Within BLYP, the (001) facet of rock-salt MgS (15.5 Å slab) is found to have a surface formation energy of 0.32 J m⁻². Within DFT (LDA), the (101) surface of β-Cu2HgI4 [I-42m] (10.8 Å film) is found to have a calculated minimum vertical band gap of 1.303 eV. In experiments on Cu2HgI4 (I-42m), the band gap is 1.96 eV (film, optical measurement). Within DFT-PBE, a sheet of Ti2Mo2TeSe7 (remark: doubtful) is found to have an ionisation energy of 5.36 eV. Within PW91, Pb<sub>2</sub>GeSi<sub>9</sub>C<sub>12</sub> [P3m1] is found to have a hole conductivity effective mass (directional harmonic mean) of 0.663 m₀. A two-dimensional crystal of NbSe<sub>2</sub> (niobium selenide) [P6<sub>3</sub>/mmc] (number of layers: 1) was studied in DFT (LDA) (remark: doubtful: it includes the strain energy of another functional's geometry), where its formation enthalpy equals -0.82 eV atom⁻¹. Within r²SCAN+rVV10, Sb replacing Te (SbTe) (next to 3 Mo) in NbMoTe<sub>4</sub> (niobium molybdenum telluride) [P-6m2] (doped with 25% antimony and biaxially strained by +2.4% in the (0001) plane) (remark: doubtful) is found to have a density of states within about 0.4 eV of the Fermi energy of 0.799 states/eV per atom. Li4SeSO8 [P-1] was studied in DFT-PBE, where its CBM effective mass equals 1.05 m₀. Within PBEsol+D3, Al<sub>3</sub>BP<sub>4</sub> [P-43m] is found to have a volume of 18.0 Å³ per atom. A neutral Al monovacancy (VAl) in AlScInN<sub>3</sub> (aluminum scandium indium nitride) [P3m1] (simulation box of 24 atoms) was studied in DFT-PBE, where its avg. 1NN radial relaxation around the defect (+ outward, − inward) equals 0.146 Å and its maximum atomic displacement in the host lattice equals 0.179 Å. Ge replacing P (GeP) in Ca<sub>2</sub>Sc<sub>2</sub>CP<sub>2</sub> [P-6m2] (doped with 25% germanium) was studied in DFT-PBEsol, where its density of states within about 0.4 eV of the Fermi energy equals 0.286 states/eV per atom. Within DFT-r2SCAN, Nb<sub>2</sub>Si<sub>3</sub>C<sub>5</sub> [Imm2] is found to have a formation enthalpy of 0.07 eV atom⁻¹. Within PBE+D4, Al<sub>2</sub>B<sub>4</sub>N<sub>3</sub>P<sub>3</sub> [Cm] is found to have a density of states within about 0.4 eV of the Fermi energy of 0.089 states/eV per atom. A two-dimensional crystal of PbO (lead oxide) [Pmn2<sub>1</sub>] (3 ML) was studied in HSE06@PBE, where its ionisation energy equals 5.47 eV. Within MACE-MPA-0+D3(BJ) (machine-learned potential), Sb substituting for Sn in Cu2ZnSnS4 [I-42m] (1 in 4) is found to have an energy of substitution of 1.21 eV. Within PBEsol+D3, the (11-20) facet of Cd<sub>2</sub>Zn<sub>2</sub>S<sub>3</sub>Te [P3m1] (4.0 Å slab) is found to have an E<sub>vac</sub> − E<sub>CBM</sub> of 3.20 eV. A two-dimensional crystal of Bi<sub>2</sub>OS<sub>2</sub> [P4/nmm] (number of layers: 1) was studied in r²SCAN+rVV10, where its E<sub>vac</sub> − E<sub>CBM</sub> equals 3.97 eV. Within DFT-r2SCAN, Si<sub>5</sub>C<sub>4</sub>Ge [I-4m2] is found to have a density of states within about 0.4 eV of the Fermi energy of 0.141 states/eV per atom. Within DFT-PBE, neutral Bi on the Tl site (BiTl) in TlBi<sub>2</sub> intermetallic [P6/mmm] (simulation box of 36 atoms) is found to have an avg. 1NN radial relaxation around the defect (+ outward, − inward) of -0.016 Å and a maximum atomic displacement in the host lattice of 0.030 Å. InGa<sub>2</sub>Al<sub>2</sub>As<sub>5</sub> (indium gallium aluminum arsenide) [Cm] was studied in PET-MAD-S 1.6 (machine-learned potential), where its shear modulus (VRH average) equals 37.06 GPa, its E<sub>Hill</sub> equals 93.13 GPa, its VRH Poisson's ratio equals 0.257, its Vickers hardness H<sub>V</sub> from an empirical formula equals 5.596 GPa, its speed of sound (longitudinal, polycrystalline) equals 4.883 km s⁻¹ and its speed of sound (shear waves, polycrystal) equals 2.794 km s⁻¹. The (110) surface of Sb2AsS2 [C2/m] (11.0 Å film) was studied in DFT-PBEsol, where its ionisation energy equals 5.06 eV. Within PET-MAD-S 1.6 (machine-learned potential), a neutral N vacancy (next to 5 Ta) in Ta5NbC3N3 [Imm2] (36-atom cell, from the pure elements) is found to have a defect formation enthalpy ΔH<sub>f</sub> of 2.86 eV. Within DFT (LDA), a P substitutional on C in Nb2WCN2 [P3m1] (1 in 4) (remark: doubtful: it includes the strain energy of another functional's geometry) is found to have an energy of substitution of 1.12 eV. Within MACE-MPA-0 (machine-learned potential), SnGe2SiO8 [Pm] is found to have a shear modulus (VRH average) of 127.4 GPa, an E<sub>Hill</sub> of 318.4 GPa and a frequency of the highest optical mode at Γ in the computed cell of 820.6 cm⁻¹. The (010) facet of Mg<sub>2</sub>SnS<sub>3</sub> (magnesium tin sulfide) [Immm] (8.2 Å slab) was studied in optB86b-vdW (remark: doubtful: it includes the strain energy of another functional's geometry), where its surface formation energy equals 0.44 J m⁻².